Calculated properties

When V2CuGa (space group P21/m) is calculated with DFT-HSE06, the calculated band gap is 0.00 eV.

When a (110) film of Ti3RhPt2 (approximately 8 Å in thickness, {110}-oriented in the parent tetragonal frame, gold in place of the outermost platinum) is calculated with DFT-r2SCAN, the calculated band gap is 0.00 eV.

When Na4C4P3N (space group Fmm2) is calculated with TASK, the calculated band gap is 3.18 eV.

When Sc2NiIn (space group P4/mmm) is calculated with DFT-HSE06, the calculated band gap is 0.00 eV.

When a sheet of MnCoSe2 (space group P-4m2) (3 layers thick) is calculated with PBEsol+DMFT, the calculated band gap is 0.00 eV.

When the YRe4Si2 (001) surface (space group P42/mnm) (t_film = 6.2 Å) is calculated with DFT-HSE06, the calculated band gap is 0.00 eV.

We ran PBEsol+DMFT on Ba2NiH4 (space group I4/mmm) and found that its calculated band gap is 0.63 eV.

We ran HSE03+SOC on the TaNbMoP3 (010) surface (space group Cm) (t_film = 8.2 Å) and found that its calculated band gap is 0.00 eV.

We ran DFT-r2SCAN on the Ru3Co3Ni2Al4 (100) surface (space group P2/m) (t_film = 6.1 Å) and found that its calculated band gap is 0.00 eV.

When the (010) surface of α-PbO2 (space group Pbcn) (14.8 Å film) is calculated with r²SCAN+rVV10, the calculated band gap is 0.42 eV. When bulk PbO2 (β, P42/mnm) is measured, the optical gap is 1.7 eV.

We ran DFT-r2SCAN on HfNb2N (space group P4/nmm) and found that its calculated band gap is 0.00 eV.

When the NaAsS2 (001) surface (space group C2/c) (t_film = 11.0 Å) is calculated with DFT-HSE06, the calculated band gap is 1.96 eV. As measured, bulk NaAsS2 (P21/c) has a band gap of 2.23 eV.

We ran DFT-HSE06 on Zn2SiSe4 (space group I-42d) and found that its calculated band gap is 2.38 eV.

We ran DSH on M'-type LuTaO4 and found that its calculated band gap is 6.63 eV.

When V2AlC (space group R3m) is calculated with DFT (LDA), the calculated band gap is 0.00 eV. Experimentally, V2AlC (MAX phase, P63/mmc) has a band gap of 0 eV (a metal, no gap).

When ZrRuFeSn (space group P-43m) is calculated with HISS, the calculated band gap is 1.65 eV.